| Formula | Space group | System | Functional | Remark | Result | observed |
|---|---|---|---|---|---|---|
| ZnRu5Ta4 | P4/mmm | (110) facet, 4.5-Å-thick slab | r2SCAN+SOC | - | calculated band gap 0.00 eV | - |
| YbOBr | P4/nmm | - | r2SCAN+D3(BJ) | - | volume 19.5 Å³/atom | volume 19.84 Å³/atom (diffraction) |
| Pb2Sn4TeSSe4 | Cmmm | - | HSE06 | doubtful: it includes the strain energy of another functional's geometry | energy of mixing from PbSn2SSe2 and PbSn2TeSe2 in the I4/mmm structure 11.90 meV/atom | - |
| ZnIrLa | Imma | - | HSE06 | - | volume 19.3 Å³/atom | - |